We ran LDA on Ga2SnPbSe2 (space group R3m, rhombohedral) (remark: doubtful: it includes the strain energy of another functional's geometry) and found that its E_f is -0.19 eV per atom.
We ran HSE06 on ordered MgPbP0.5As1.5 (space group C2, monoclinic) and found that its E_f is -0.22 eV per atom.
When LaPdGaN (space group P4/nmm, tetragonal) is calculated with LDA, the E_f is -1.12 eV per atom.
We ran r2SCAN on Mg3Zn3GeS8 (space group C2/m, monoclinic) and found that its E_f is -1.01 eV per atom.
When ordered Hg0.25Zn0.75S0.75Te0.25 (space group R3m, rhombohedral) is calculated with r²SCAN+SOC (remark: doubtful: it includes the strain energy of another functional's geometry), the E_f is -0.65 eV per atom.
We ran r2SCAN on TaW2Mo5 (space group I4/mmm, tetragonal) and found that its E_f is -0.08 eV per atom.
We ran r²SCAN+rVV10 on Sn3NbS2Se3 (space group P3m1, trigonal) and found that its E_f is -0.43 eV per atom.
When La3P2S (space group Immm) is calculated with HSE06, the E_f is -2.05 eV per atom.
When Y2Ir3Ga (space group R-3m, rhombohedral) is calculated with PET-OMat-S (machine-learned potential), the E_f is -0.84 eV per atom.
When WCu2Ni (space group I4/mmm, tetragonal) is calculated with r2SCAN, the E_f is 0.36 eV per atom.
When K2CaBr4 (space group C2/m) is calculated with PBEsol, the E_f is -2.00 eV per atom.
When ordered GeS0.8Te0.2 (space group C2/m, monoclinic) is calculated with PET-OMAD-S (machine-learned potential), the E_f is -0.22 eV per atom.
We ran PBEsol on SrSb2SnO6 (space group R3, rhombohedral) and found that its E_f is -1.71 eV per atom.
When ZrPt2SSe5 (space group P3m1, trigonal) is calculated with rVV10, the E_f is -0.68 eV per atom.
When Sn3S2I2 (space group C2/m, monoclinic) is calculated with r2SCAN (remark: doubtful: it includes the strain energy of another functional's geometry), the E_f is -0.54 eV per atom.
We ran r²SCAN+rVV10 on L12 VNi3 (space group Pm-3m, cubic) and found that its E_f is -0.15 eV per atom.
We ran LDA on Y4Cu3AgSn2 (space group Cm, monoclinic) (remark: doubtful: it includes the strain energy of another functional's geometry) and found that its E_f is -0.50 eV per atom.
We ran LDA on Ag2NiSnS4 (space group Fmm2, orthorhombic) (remark: doubtful: it includes the strain energy of another functional's geometry) and found that its E_f is -0.30 eV per atom.
In experiments on In2O3 (Ia-3), the formation enthalpy is -1.919 eV/atom (298 K, Kubaschewski thermochemical tables). We ran r2SCAN on In2O3 (space group C2/m, monoclinic) and found that its E_f is -1.75 eV per atom.
We ran PBEsol on CuNi5B6 (space group Cm, monoclinic) and found that its E_f is -0.05 eV per atom.
We ran rSCAN on Li5PS (space group P4/mmm, tetragonal) and found that its E_f is -1.05 eV per atom.
When LaMo2Sn2C (space group P4/mmm, tetragonal) is calculated with r²SCAN+SOC, the E_f is -0.23 eV per atom.
We ran PBEsol on Pb2TeCl2 (space group P-3m1) and found that its E_f is -0.82 eV per atom.
We ran r2SCAN on KRbRuS2Cl4 (space group I-4m2, tetragonal) and found that its E_f is -1.07 eV per atom.